{"compound": "Ti2SnSiO8", "space_group": "Pmmm", "system": "at 16 GPa", "method": "GGA-PBEsol", "cell volume per atom [A^3/atom]": 9.7}
{"compound": "Al5InN6", "space_group": "P2/m", "method": "r²SCAN", "reciprocal of the direction-averaged inverse hole effective mass [m_e]": 0.861}
{"compound": "ZrCl4", "space_group": "P2/c", "system": "-1.5% uniaxial strain along [010]", "method": "PBE+D3(BJ)", "remark": "doubtful", "reciprocal of the direction-averaged inverse hole effective mass [m_e]": 1.798}
{"compound": "SnSiO4", "space_group": "C2", "method": "GGA-PBE", "cell length a [Å]": 5.319, "b-axis length [Å]": 9.429, "lattice parameter c [Å]": 9.002, "density ρ [g cm⁻³]": 3.101, "mean nearest-neighbor separation [Å]": 1.708, "lattice angle β of the conventional cell [degrees]": 90.89}
{"compound": "ZrCo₂", "space_group": "Fd3̄m, no. 227", "method": "revTPSS", "cell volume per atom [A^3/atom]": 13.2, "experimental value": "volume 13.89 Å³/atom (diffraction)"}
{"compound": "delta-MoN", "space_group": "P6₃mc, no. 186", "method": "PW91", "density of states within about 0.4 eV of the Fermi energy [states/eV per atom]": 0.391}
{"compound": "Sb₂Te₃", "system": "isolated sheet, +1% in-plane biaxial strain", "method": "GGA-PBE", "valence band maximum below the vacuum level [eV]": 5.07}
{"compound": "Li₂Y₂Mn₃O₁₀", "space_group": "I4/mmm, no. 139", "method": "r²SCAN", "highest spin magnetic moment among all atomic sites [Bohr magnetons]": 2.820}